DFT results

Within DFT (PBEsol), Ti2In2N (R-3m) is found to have a volume per atom of 16.1 Å³ per atom.

Within DFT (PBEsol), OSbYZn (R-3m, #166) is found to have an E_form of -1.64 eV per atom.

As3Cd2CsMg2 (Pmmm, #47) was studied in DFT (r2SCAN), where its volume per atom equals 27.5 Å³ per atom.

GeTa (P-6m2, #187) was studied in RPA@r2SCAN, where its E_form equals -0.17 eV per atom.

BaCaCdO3 (Cmcm, #63) was studied in SevenNet-l3i5 (machine-learned potential) (remark: without LO-TO splitting), where its maximum zone-center phonon frequency (no LO-TO splitting) equals 550 cm-1.

Within DFT (PBEsol), Pd3Rh2 (I4/mmm, #139) (remark: without LO-TO splitting) is found to have a maximum zone-center phonon frequency (no LO-TO splitting) of 229 cm-1.

Within hybrid DFT (HSE06), Sn2S3Se (Ima2) is found to have a computed energy band gap of 1.61 eV.

BiO4Rb2Sb (C2, #5) (-1.5% uniaxial strain along [100]) was studied in vdW-DF-cx (remark: doubtful: it relaxed to a cell whose proportions differ from the given one's by over 8%), where its volume per atom equals 20.1 Å³ per atom.

CdI4LiNa (P2/m, #10) was studied in DFT (LDA) (remark: doubtful: it includes the strain energy of another functional's geometry), where its excess enthalpy over a mechanical mixture of Cmmm Na2CdI4 and Cmmm Li2CdI4 equals -1.333 meV atom⁻¹.

AsCdGe2MgP3 (P1, #1) (+4.5% uniaxial strain along [010], other dimensions held) was studied in B1WC, where its computed direct band gap equals 1.529 eV.

Al3As2P (I-4m2, #119) (+2% biaxial strain in the (001) plane, other dimensions held) was studied in M05-2X, where its computed energy band gap equals 4.00 eV.

ω-titanium (+2.4% uniaxial strain along [1-100]) was studied in DFT (PBEsol), where its volume per atom equals 16.7 Å³ per atom. Measurements on unstrained Ti (P63/mmc) find a volume of 17.66 Å³/atom (diffraction).